Calculated properties

Compound  Symmetry  Case  Theory  Remark  Result  measured
rhombohedral MgO4Sc2  R3m  -  LDA  -  harmonic average of the effective mass of holes over crystal directions 3.113 m_0  -
orthorhombic Al2In3P4Sb  Imm2  +1.6% [100] uniaxial strain, lateral dimensions fixed  r²SCAN  without LO-TO splitting  ω_max(Γ) 402 1/cm  -
Mg3Pt2Au  P4/mmm  -  OFR2  -  mean density of states in a window of roughly ±0.2 eV centred on EF 0.248 states/eV per atom  -
cubic Ag4MgSc  F-43m  -  GGA-PBEsol  -  mean density of states in a window of roughly ±0.4 eV centred on EF 0.552 states/eV per atom; arithmetic mean of the Voigt and Reuss shear moduli 37.07 GPa; Young's modulus (Voigt–Reuss–Hill average) 98.43 GPa; elastic stiffness constant C11 130.1 GPa; elastic stiffness constant C12 77.85 GPa; elastic stiffness constant C44 46.86 GPa  -
rhombohedral BaLa2O6Sn  R3  -  GGA-PBEsol  -  CBM effective mass 0.52 m_0  -
orthorhombic AlIn2Ir3Ru3Zr3  Imm2  -  GGA-PBEsol  -  average volume per atom 16.1 Å³ per atom  -
tetragonal As3Be4Na4P  I4mm  -  r2SCAN+D3(BJ)-ATM  -  average volume per atom 16.5 Å³ per atom  -
trigonal Hg2MgTe3  P3m1  -  GGA-PBEsol  -  elastic stiffness constant C44 10.80 GPa; Poisson's ratio (Hill) 0.355; polycrystalline longitudinal sound velocity 2.937 km s⁻¹; transverse sound velocity vt of the polycrystalline aggregate 1.392 km s⁻¹; θD^el 143.7 K  -
BaGaBO3F2  P63/m  -  r2SCAN+D4  -  average volume per atom 12.3 Å³ per atom  volume = 12.54 Å³/atom (diffraction)
GeSn2SiO8  Cmm2  -  rSCAN  -  theoretical direct gap Eg,dir 2.195 eV  -
Y4As3N  Pm-3m  -  GGA-PBEsol  -  B0 92 GPa  -
cubic Ag4Cl3I  Pm-3m  -  r²SCAN  -  CBM effective mass 0.26 m_0  -
2H-WS2  P63/mmc  at 2 GPa  r2SCAN+D3(BJ)  -  wavenumber of the lowest-lying optical phonon at the Brillouin zone centre (negative if imaginary) 31.99 1/cm; Tr(κL)/3 at 300 K 136.7 W/m-K; lattice thermal conductivity κ⊥ (normal to c) at 300 K 201.5 W/m-K; c-axis phonon thermal conductivity κph at T = 300 K 7.076 W/m-K; direction-averaged lattice contribution to the thermal conductivity at 300 K with every element isotopically pure 192.5 W/m-K  WS2 (P63/mmc) at ambient pressure: thermal conductivity = 53 W/(m K) (bilayer), thermal conductivity = 124 W/(m K) (in the basal plane, 295 K), thermal conductivity = 2.9 W/(m K) (along c, 295 K, frequency-domain thermoreflectance)
rhombohedral Ga4HgSb4Te  R3m  uniaxial strain ∥ [11-20]: +1%  GGA-PBEsol  without LO-TO splitting  ω_max(Γ) 215 1/cm  -
tetragonal Co2FeGa4  I4/mmm  -  LDA  doubtful: the cells may be in different spin or electronic states, so their differences needn't come from the stated change  mean density of states in a window of roughly ±0.4 eV centred on EF 0.614 states/eV per atom  -
rhombohedral AlIn4PSb4  R3m  -  PET-OMat-S (machine-learned potential)  -  wavenumber of the lowest-lying optical phonon at the Brillouin zone centre (negative if imaginary) 25.32 1/cm  -
orthorhombic NbSi  Pnma  -  LDA (VWN)  -  mean density of states in a window of roughly ±0.2 eV centred on EF 0.574 states/eV per atom  -
tetragonal CrMo2Ta3  P4/mmm  at the lattice parameters of Ta3WMo2  HSE  without LO-TO splitting  ω_max(Γ) 260 1/cm  -
tetragonal AgIr5  P4/mmm  -  HSEsol  -  average volume per atom 14.2 Å³ per atom  -
LiVOsSn  F-43m  -  GGA-PBEsol  -  polycrystalline longitudinal sound velocity 4.960 km s⁻¹; transverse sound velocity vt of the polycrystalline aggregate 2.406 km s⁻¹; θD^el 329.8 K  -
hexagonal C2Ru4SSe  P-6m2  -  LDA  -  mean density of states in a window of roughly ±0.2 eV centred on EF 0.697 states/eV per atom  -
B4 MgSe  -  -  r2SCAN+D3(BJ)-ATM  without LO-TO splitting  ω_max(Γ) 300 1/cm  -
monoclinic Ba6S5Te  C2/m  strained +2.25% in shear between [001] and [010]  r²SCAN  -  wavenumber of the lowest-lying optical phonon at the Brillouin zone centre (negative if imaginary) 61.42 1/cm; relative permittivity εr (electronic contribution, averaged over directions) 4.576; directionally averaged long-wavelength refractive index 2.139  -
NiPt3Al8  Pm-3m  -  GGA-PBEsol  -  B0 134 GPa  -
orthorhombic H2HfSe  Pmn21  uniaxial strain ∥ [100]: -1%  PET-OMAD-S (machine-learned potential)  -  E_strain 0.534 meV/atom; uniaxial normal stress (compression negative) -1.554 GPa  -
orthorhombic La2MgSr  Pmm2  -  PET-OMat-S (machine-learned potential)  without LO-TO splitting  ω_max(Γ) 160 1/cm  -
Ba4O3  P-43m  -  r²SCAN  -  wavenumber of the lowest-lying optical phonon at the Brillouin zone centre (negative if imaginary) 75.01 1/cm; Tr(κL)/3 at 300 K 5.950 W/m-K; direction-averaged lattice contribution to the thermal conductivity at 300 K with every element isotopically pure 5.984 W/m-K  -
CoNi2Pd  R-3m  -  r2SCAN+rVV10  -  net spin moment 0.92 μ_B/atom  -
tetragonal GeMgN4Y2  I-42m  -  GW (G0W0@HSE06)  -  theoretical energy gap 2.43 eV  -
tetragonal CuO2Sc  P-421m  -  optB88-vdW  -  theoretical energy gap 0.86 eV  CuO2Sc (phase not stated): optical gap = 3.3 eV
hexagonal N2WZr  P-6  -  PET-MAD-S 1.6 (machine-learned potential)  -  formation energy from the elements -1.08 eV atom⁻¹  -
tetragonal AuGeIn2Sr  I4mm  -  PET-MAD-S 1.6 (machine-learned potential)  -  average volume per atom 24.6 Å³ per atom  -